Calculated properties

YGa2Sc9N12 [C2/m]; MACE-MPA-0+D3(BJ) (machine-learned potential); volume: 11.2 Å³ per atom
Al2Cu [Immm]; EAM (force field) (remark: doubtful: it relaxed to a cell whose proportions differ from the given one's by over 8%); volume: 13.7 Å³ per atom; vs expt.: Al2Cu (I4/mcm): volume 14.96 Å³/atom (diffraction)
Hf2Zr2TiWN6 [C2]; DFT (PBE); volume: 11.3 Å³ per atom
paraelectric LiNbO3; SevenNet-0 (machine-learned potential); volume: 11.2 Å³ per atom; vs expt.: volume 10.29 Å³/atom (diffraction)
YTh [P4/mmm]; optB88-vdW; volume: 31.8 Å³ per atom
SnBiSbTe4 [P21/m]; rev-vdW-DF2; volume: 33.4 Å³ per atom
wurtzite ZnSe [P63mc]; DFT (PBE); volume: 23.6 Å³ per atom; vs expt.: volume 22.39 Å³/atom (diffraction)
BaScGa8 [C2/m]; MACE-MPA-0 (machine-learned potential); volume: 20.9 Å³ per atom
InSe [Pnnm]; PBEsol+D3; volume: 25.2 Å³ per atom
AgHgAsS3 [Cc]; PET-OMat-S (machine-learned potential); volume: 23.6 Å³ per atom; vs expt.: volume 21.86 Å³/atom (diffraction)
Sn3Si5GeC9 [P31m]; SevenNet-0 (machine-learned potential); volume: 12.7 Å³ per atom
tetragonal ZrO2; DFT (LDA); volume: 10.8 Å³ per atom; vs expt.: volume 11.13 Å³/atom (diffraction)